First-principles data

DFT (PBEsol) gives a neutral vacant Zr site (14-fold site) in Zr5Al2Sn intermetallic (space group Fmmm, No. 69) (32-site supercell) a density of states within about 0.4 eV of the Fermi energy of 1.080 states/eV per atom.

r²SCAN+SOC predicts that MgZrPtAg intermetallic (space group F-43m, No. 216) has a density of states within about 0.4 eV of the Fermi energy of 0.597 states/eV per atom.

PET-MAD-S 1.6 (machine-learned potential) predicts that Ag3 Cd2 Hg1 P3 S12 (space group C2, No. 5) has a formation energy from the elements of -0.4 eV per atom.

MS-PBEl predicts that zirconium tantalum carbide (Zr5Ta3C4) (space group Cm, No. 8) has a density of states within about 0.4 eV of the Fermi energy of 0.550 states/eV per atom.

r2SCAN meta-GGA predicts that gold silver germanide (Au6Ag2Ge) (space group Cmmm, No. 65) (remark: doubtful: the cell's symmetry or starting geometry may have kept it from a lower structure) has a density of states within about 0.4 eV of the Fermi energy of 0.324 states/eV per atom.

r2SCAN meta-GGA predicts that barium strontium calcium selenide (BaSrCa6Se8) (space group Imm2, No. 44) has a theoretical E_gap of 2.5 eV.

DSH predicts that Fe substituting for Ta (site 2 of 2) in β-bismuth orthotantalate (with 25% iron) has a theoretical largest spacing between adjacent energy levels near the Fermi level of 2.762 eV, a theoretical HOMO-LUMO gap of 2.762 eV, a net spin magnetisation per cell of 5 Bohr magnetons and a maximum local spin moment of 4.357 Bohr magnetons. Measurements on undoped BiTaO4 (P-1) find a band gap of 2.77 eV (powder, UV-visible diffuse reflectance).

HSE06 hybrid DFT gives a neutral vacant C site (next to 3 Ta and 3 W) in hafnium tantalum tungsten carbide (Hf2Ta2WC5) (space group R-3m, No. 166) (40-site supercell) a density of states within about 0.4 eV of the Fermi energy of 0.205 states/eV per atom.

DD-RSH-CAM gives a neutral Se-on-Te antisite in Ca2SeTe (space group P4/mmm) (32-atom cell) a theoretical largest spacing between adjacent energy levels near the Fermi level of 3.120 eV and a theoretical HOMO-LUMO gap of 3.120 eV.

vdW-DF2 gives the (100) surface of Sc3CAs (space group Cmcm) (7.1 Å film) (remark: doubtful: it includes the strain energy of another functional's geometry) a surface energy σ of 1.5 J/m2.

HSE06 hybrid DFT gives C substituting for P (site 4 of 5) in In5GaP5As (space group P3m1) (1 in 20) a theoretical HOMO-LUMO gap of 0.000 eV.

DFT (PBEsol) gives Al substituting for B in lanthanum palladium boride (La2Pd6B) (space group R-3m, No. 166) (1/4 substitution) a ΔE_sub of -0.9 eV.

r2SCAN meta-GGA gives the (100) facet of TaRh2 intermetallic (space group Cmmm, No. 65) (7.8 Å thick) a density of states within about 0.2 eV of the Fermi energy of 0.799 states/eV per atom.

PET-OMat-S (machine-learned potential) gives the (11-20) facet of V4W intermetallic (space group R-3m, No. 166) (8.5 Å thick) a surface energy σ of 2.5 J/m2.

MS0 predicts that vanadium rhodium silicide (V6RhSi) (space group Pm-3, No. 200) has a density of states within about 0.4 eV of the Fermi energy of 1.020 states/eV per atom.

BEEF-vdW gives Zn substituting for Sn in Ba5In2Sn intermetallic (space group Fmmm, No. 69) (1/4 substitution) a density of states within about 0.4 eV of the Fermi energy of 1.168 states/eV per atom.

HISS predicts that the (11-20) surface of Sc3Zr (space group P-6m2) (8.1 Å film) has an electron work function of 3.3 eV.

vdW-DF gives P substituting for Li in LiLa2FeO6 (space group R-3) (1 in 4) (remark: not the ground state; doubtful: it includes the strain energy of another functional's geometry) a ΔE_sub of -0.7 eV.

WC predicts that Zr2TaGe6 (space group C222) has a density of states within about 0.4 eV of the Fermi energy of 0.337 states/eV per atom.

DFT-LDA gives the (11-20) facet of Ni2AgIn2 intermetallic (space group P3m1, No. 156) (4.3 Å thick) an electron work function of 4.6 eV.

vdW-DF-cx predicts that the (110) facet of TaCuZn2 intermetallic (space group P4mm, No. 99) (4.0 Å thick) has an electron work function of 3.6 eV.

rVV10 gives a sheet of 1T-NbTe2 (space group P-3m1) (1 layer) a formation energy from the elements of -0.2 eV per atom.

r²SCAN+D3(BJ)+SOC gives the (11-20) surface of BaCa2Br6 (space group P-31m) (14.7 Å film) an ionisation energy of 7.2 eV.

HSE06 hybrid DFT gives francium lithium magnesium telluride (FrLiMgTe2) (space group I-4m2, No. 119) a lattice parameter a of 4.667 Å, a c of 15.99 Å, a calculated density of 4.859 g/cc, an average nearest-neighbor distance of 3.073 Å and a minimum interatomic distance of 2.818 Å.